First-principles data

| Formula | Symmetry | System | experimental value | Functional | Remark | Result |
|---|---|---|---|---|---|---|
| zinc-blende BeSe | F-43m | +1% biaxial strain in the (001) plane | - | GFN1-xTB (tight binding) | - | volume per atom 17.2 Å3/atom |
| InGa3Al2Sb6 | Pmm2 | - | - | PET-OMAD-S+D3(BJ) (machine-learned potential) | - | volume per atom 28.7 Å3/atom |
| ScCo2B2 | Fddd | - | - | DFT-PBEsol | doubtful: it relaxed to a cell whose proportions differ from the given one's by over 8% | lowest optical-branch frequency at the BZ center (negative for an imaginary mode) -118.1 cm^-1 |
| MnCo4Al2In | Pmmm | - | - | LDA+SOC | - | electronic density of states near the Fermi level (within about 0.2 eV) 0.588 states/eV per atom; maximum local spin moment 2.591 Bohr magnetons; maximum absolute local orbital moment 0.022 Bohr magnetons |
| MnPtNi2 | C2/m | - | - | AM05 | - | electronic density of states near the Fermi level (within about 0.4 eV) 1.131 states/eV per atom; spin polarisation in the vicinity of the Fermi level 12.01 %; maximum local spin moment 3.340 Bohr magnetons |
| Co4AlIn2Ge | Pmmm | (001) in-plane biaxial strain of +1.5% | - | DFT-PBEsol | - | lowest optical-branch frequency at the BZ center (negative for an imaginary mode) 58.53 cm^-1 |
| ordered K0.5Na0.5Mg0.25Zn0.75P | Fmm2 | - | - | PET-MAD-S 1.6 (machine-learned potential) | - | bulk modulus B0 30 GPa |
| LaBr2 | R3m | (0001) biaxial strain, ε∥ = +2.4%, ε⊥ = 0 | - | optB88-vdW | doubtful: the average over energy may be far from the value at the Fermi level itself, and can even change the other way | electronic density of states near the Fermi level (within about 0.2 eV) 1.592 states/eV per atom |
| Ta3WN4 | P-6m2 | - | - | LDA (VWN) | - | electronic density of states near the Fermi level (within about 0.2 eV) 0.301 states/eV per atom |
| Nb2SeS | Pmm2 | - | - | DFT-r2SCAN | - | crystal density 7.320 g/cm³; mean nearest-neighbour distance 2.539 Å; average nearest-neighbor distance around S (CN = 6) 2.508 Å; average nearest-neighbor distance around Se (CN = 6) 2.678 Å |
| NbVO5 | P4/nmm | - | - | DFT-PBEsol | - | elastic constant C33 106.7 GPa; elastic constant C44 35.46 GPa; ν_VRH 0.286; vL (polycrystal) 6.247 km/s; transverse acoustic velocity vT in polycrystalline form 3.421 km/s; elastic Debye temperature θD 479.3 K |
| LiKSO4 | I-4 | - | LiKSO4 (P63): volume = 14.12 Å³/atom (diffraction) | r2SCAN+D3(BJ) | - | volume per atom 15.5 Å3/atom |
| Ga2In2As2PSb | P2 | - | - | r2SCAN+SOC | - | formation enthalpy -0.33 eV/atom |
| WTe3Se8 | R-3m | at 4 GPa | - | r2SCAN+rVV10 | - | volume per atom 24.6 Å3/atom |
| HfIrGe2 | P4/nmm | - | - | DFT-HSE06 | - | volume per atom 17.0 Å3/atom |
| Ga5P2AsBi2 | C2 | - | - | PBE0 | - | calculated band-gap energy 1.20 eV |